DFT results

orthorhombic LaNi2Si (Cmcm, #63) by r2SCAN → shear modulus G 36 GPa, elastic modulus 97 GPa
monoclinic Bi2Sn4Se7(100) surface (C2/m, #12) by RPBE → surface energy γ 0.0 J/m2
La8Ag7AuO16 (P-1) by r²SCANh → theoretical E_g^SOC 3.86 eV, mass density 6.21 g/cm3, energy above the convex hull of competing phases 18 meV atom⁻¹
orthorhombic Co2Ir (Cmcm, #63), no spin by r²SCAN+rVV10 → mass density 15.04 g/cm3, cohesive energy 5.56 eV/atom, density of states at the Fermi level 2.02 per eV per atom
hexagonal Zr2TiAl3 (P6_3/mmc, #194) by r2SCAN → mass density 4.67 g/cm3, energy above the convex hull of competing phases 33 meV atom⁻¹, cohesive energy 4.95 eV/atom, density of states at the Fermi level 0.80 per eV per atom
orthorhombic Zr3O3N2 (Cmcm, #63), Lu_Zr by r²SCAN, against HSE06's band edges → donor ionization energy 3.35 eV, acceptor ionisation energy (E_A − E_V) 0.73 eV, ionization energy of the deepest defect level, measured from the nearer band edge 0.73 eV
monoclinic Ho2Al3Si2 (C2/m, #12) by r2SCAN → shear modulus G 74 GPa, elastic modulus 176 GPa
monoclinic Th4As3S (P2/c, #13) by r2SCAN → shear modulus G 48 GPa, elastic modulus 125 GPa
beta-AgVO3 (Cm, #8) by r²SCAN+rVV10 → V/N 12 Å3/atom [expt.: AgVO3 (C2/c): volume 14.08 Å³/atom (diffraction)]
Cu2ZnSiTeS3 (Cm), (110) surface by r2SCAN → surface energy γ 0.4 J/m2
Ta3Sb (Pm-3n), (310) surface by r²SCAN+rVV10 → surface energy γ 2.5 J/m2
hexagonal SrNiO3 (P63/mmc), (10-10) surface by r²SCAN+U+rVV10 (remark: the crystal distorts in a learned potential) → E_vac − E_CBM (semilocal DFT) 2.95 eV, semi-local DFT ionization potential (IP) 4.69 eV
tetragonal HfZr4TiSi4(130) surface (P4/m, #83) by r2SCAN → E_vac − E_F 3.9 eV
Al3BN4 (Cm) by HSE06 → theoretical direct gap E_g^dir 5.32 eV, mass density 3.33 g/cm3, energy above the convex hull of competing phases 262 meV atom⁻¹
cubic NiAuIn2(211) surface (Fm-3m, #225) by RPBE (remark: relaxed again to a volume 10% larger than its try's) → energy of adsorption of CO (GGA-RPBE) -1.20 eV, energy of adsorption of COOH (GGA-RPBE) -0.54 eV, E_ads(CO) − E_ads(COOH) (RPBE) -0.66 eV
triclinic MgMoO4(110) surface (P-1, #2) by r2SCAN → surface energy γ 0.7 J/m2
monoclinic FeTh5Se4 (C2/m, #12) by r2SCAN → ΔE_f -1.4 eV/atom
CuGeAsS (Pmn21) by r2SCAN → mass density 5.02 g/cm3, energy above the convex hull of competing phases -15 meV atom⁻¹, cohesive energy 3.66 eV/atom
cubic MgSc2O4 (Fd-3m, #227) by PBE0 → net spin moment 0.0 Bohr magnetons per atom
cubic BiPdS (P2_13, #198) by r2SCAN → ΔE_f -0.4 eV/atom
FeSi-type OsSi (P2_13, #198) by QSGW → theoretical bandgap 0.8 eV [expt.: band gap 0.34 eV (cubic FeSi type, 300 K)]
Zr2AlSi2 (P4/mbm), (100) surface by r2SCAN → E_vac − E_F 4.3 eV
monoclinic Sr3CuGa2(130) surface (C2/c, #15) by r2SCAN → surface energy γ 0.6 J/m2
Pt4Zn3Al (I4/mmm), (114) surface by r2SCAN → surface energy γ 1.4 J/m2